Compound & Symmetry & System & Theory & Remark & Result & experimental value \\
\hline
SrAlSnH & P3m1 & - & LDA & - & lowest Γ-point phonon frequency excluding acoustic modes (imaginary reported as negative) 115.7 cm^-1 & - \\
PbMgO$_2$ & Pnma & at 8 GPa & r²SCAN & - & static relative permittivity 18 & - \\
BaO2 & Cmcm & - & HSE & - & calculated band gap 4.1 eV & - \\
RhAg$_4$ & I4/m & +2.4% uniaxial strain along [001] & MS0 & - & density of states within about 0.2 eV of the Fermi energy 0.492 states/eV per atom; energy difference ΔE with respect to the unstrained lattice 2.238 meV/atom; uniaxial stress σ (positive in tension) 1.958 GPa & - \\
Rb$_6$OTe$_2$ & Fm-3m & on the lattice of Cs6OTe2 & HSE & - & calculated band gap 1.8 eV & - \\
IrNiCuAl$_3$ & P4mm & - & AM05 & - & volume 13 Å^3/atom & - \\
BaRa$_2$PbF$_8$ & P4/mmm & - & PBE0-1/3+SOC & - & volume 20 Å^3/atom & - \\
Ge$_7$C & Cm & - & r²SCAN & - & mean distance d$_{avg}$ of the 4 nearest atoms from the C site 2.118 Å & - \\
ordered Cd$_{0.75}$Hg$_{0.25}$S & P-43m & - & WC & - & volume 25 Å^3/atom & - \\
BaSrCd$_2$Zn$_2$ & P-3m1 & on the lattice of BaSrAg2Zn2 & r2SCAN+SOC & doubtful & density of states within about 0.2 eV of the Fermi energy 0.772 states/eV per atom & - \\
BaScAgTeSe2 & No. 36 & - & r²SCAN & - & average electron effective mass 0.73 m₀ & - \\
ordered Sn$_{0.25}$Si$_{0.375}$Ge$_{0.375}$ & Pm & +2% uniaxial strain along [001] & r²SCAN & - & volume 25 Å^3/atom & - \\
Ti4Ru4C3N & I4mm & - & BEEF-vdW & - & enthalpy of formation -0.6 eV atom⁻¹ & - \\
HfSe$_2$ & R-3m & - & HISS & - & calculated minimum vertical band gap 2.659 eV & HfSe2 (1T, P-3m1): smallest direct gap = 2.02 eV (reflectivity) \\
La$_4$SnSe$_3$ & I4/mmm & -0.8% uniaxial strain along [100] & SG4 & - & volume 29 Å^3/atom & - \\
BaZnCu & P-6m2 & on the lattice of BaAuCu & r2SCAN+D3(BJ)-ATM & - & density of states within about 0.2 eV of the Fermi energy 0.667 states/eV per atom; average band velocity magnitude at E$_F$ 5.335 10⁵ m/s; intraband plasma frequency ω$_p$ (isotropic average) 4.990 eV; unscreened plasma energy in the basal plane 5.308 eV; ρ × λ (directional average) 13.09 10⁻¹⁶ Ω m²; ρλ perpendicular to the c-axis 12.34 10⁻¹⁶ Ω m² & - \\
BaSb2Te4 & R-3m & - & optB86b-vdW & doubtful: the gap is so narrow that the bands may be inverted & average electron effective mass 0.12 m₀ & - \\
scheelite-type ZrGeO$_4$ & - & -1.6% biaxial strain in the (100) plane & HSE & without LO-TO splitting & top zone-centre optical mode 824 cm^-1 & unstrained ZrGeO4 (I41/a): highest zone-centre phonon = 802 cm⁻¹ (powder, Raman spectroscopy) \\
WTiSi$_2$ & P4mm & on the lattice of WMoSi2 & r²SCAN & - & basal-plane ρ$_e$-ph at 300 K 12.11 μΩ·cm; ρ$_c$ (phonon-limited, 300 K) 43.06 μΩ·cm; electron-phonon mass enhancement parameter λ 0.386; electronic MFP λ$_e$ (T = 300 K) 7.096 nm & - \\
CsYW2O8 & P-3m1 & - & PET-MAD-S 1.6 (machine-learned potential) & - & G$_{Hill}$ 14.11 GPa; Young's modulus (Voigt–Reuss–Hill average) 35.85 GPa; elastic constant C$_{11}$ 61.36 GPa; elastic constant C$_{12}$ 30.47 GPa; elastic constant C$_{13}$ 13.15 GPa; elastic constant C$_{33}$ 26.75 GPa & - \\
RhCoIr$_2$Ba$_2$B$_4$ & C222 & - & HSEsol & - & bulk modulus K 109 GPa & - \\
MgCd$_2$Zn$_2$Se$_5$ & R3m & - & r²SCAN & - & average electron effective mass 0.13 m₀ & - \\
PtAl & P4/nmm & - & LDA & - & volume 14 Å^3/atom & - \\
Ti$_4$RuPd & P4/mmm & -1% biaxial strain in the (001) plane & r²SCAN & - & volume 15 Å^3/atom & - \\
ordered Mg$_{0.5}$Zn$_{0.5}$Cu & P4/mmm & - & WC & doubtful & average band velocity magnitude at E$_F$ 11.67 10⁵ m/s & - \\
Mg2AuIn & Cmmm & - & PET-OMat-S (machine-learned potential) & without LO-TO splitting & top zone-centre optical mode 280 cm^-1 & - \\
Sn$_2$Si$_3$C$_4$Ge & R3m & at 3 GPa & HSEsol & - & density of states within about 0.2 eV of the Fermi energy 0.086 states/eV per atom & - \\
CdGaSbS & R3m & -2.4% biaxial strain in the (11-20) plane & HSE03 & - & calculated band gap 0.7 eV & - \\
V$_5$Pd & Cmmm & - & PET-MAD-S 1.6 (machine-learned potential) & - & volume 14 Å^3/atom & - \\
CdAu2Al & P4/mmm & - & HISS+SOC & - & density of states within about 0.2 eV of the Fermi energy 0.227 states/eV per atom; average band velocity magnitude at E$_F$ 12.64 10⁵ m/s & - \\
ordered Sc$_{3}$Al$_{0.5}$Ga$_{0.5}$Si$_{2}$ & C2/m & +1.6% biaxial strain in the (001) plane & vdW-DF2 & - & calculated band gap 0.0 eV & - \\
AgSnGaF$_6$ & P3 & +1.5% biaxial strain in the (0001) plane & PBEsol+D3(BJ) & doubtful: this method may have relaxed the cell to another structure than the given one & calculated band gap 3.5 eV & - \\